α-As2Te3 (C2/m) by r2SCAN+rVV10 -> polycrystalline shear modulus G 18.3 GPa, polycrystalline Young's modulus E 44.6 GPa, isotropic Poisson's ratio 0.216, stiffness matrix element C11 39.6 GPa, stiffness matrix element C12 8.2 GPa, stiffness matrix element C13 8.7 GPa
CeB6 (Pm-3m) by DFT-LDA -> net spin moment 0.07 Bohr magnetons per atom
MnSn2 (I4/mcm) by r²SCAN (remark: in its own antiferromagnetic order) -> net spin moment 0.00 Bohr magnetons per atom
sperrylite (platinum diarsenide) by B3LYP -> cell length a 6.090 Å; vs experimental value: a = 5.968 Å (pyrite, 298 K, X-ray diffraction)
C15 TaV2 by r2SCAN0 -> polycrystalline shear modulus G 91.0 GPa, polycrystalline Young's modulus E 237 GPa, isotropic Poisson's ratio 0.304, stiffness matrix element C11 312 GPa, stiffness matrix element C12 147 GPa, stiffness matrix element C13 147 GPa; vs experimental value: shear modulus 47.8 GPa (10 K, resonant ultrasound spectroscopy), Poisson's ratio 0.375 (300 K, resonant ultrasound spectroscopy); TaV2 (alloy, Im-3m): Young's modulus 143.8 GPa (295 K, resonant ultrasound spectroscopy)
Bi4GeTe7 (P-3m1), on the r2SCAN+rVV10 structure by mTASK -> calculated bandgap 1.12 eV; vs experimental value: band gap 0.21 eV (electrical resistivity)
TiFe (Pm-3m) by B3LYP -> stiffness matrix element C33 429 GPa, stiffness matrix element C44 111 GPa, stiffness matrix element C66 111 GPa; vs experimental value: C44 74.9 GPa (B2 (CsCl type), ultrasonic resonance and velocity)
B2 HfCo (Pm-3m) by r²SCAN -> formation energy -0.43 eV/atom; vs experimental value: formation enthalpy -85.7 kJ/mol, or -0.444 eV per atom (by direct synthesis calorimetry)
NaBaP3O9 (P212121) by r²SCAN -> formation energy -2.63 eV/atom
nickel subsulphide (R32) by OFR2 -> longitudinal elastic wave velocity 6.03 km/s, shear sound velocity 3.17 km/s, Debye temperature TD 447 K
chromium difluoride (P21/c) by r2SCAN-L -> calculated bandgap 1.57 eV
zinc-blende indium(III) phosphide by HSE -> highest zone-centre mode frequency (LO/TO splitting included) 345 cm-1, longitudinal optical phonon frequency at the Γ point 345 cm-1; vs experimental value: zone-centre LO phonon 345 cm⁻¹ (bulk reference value)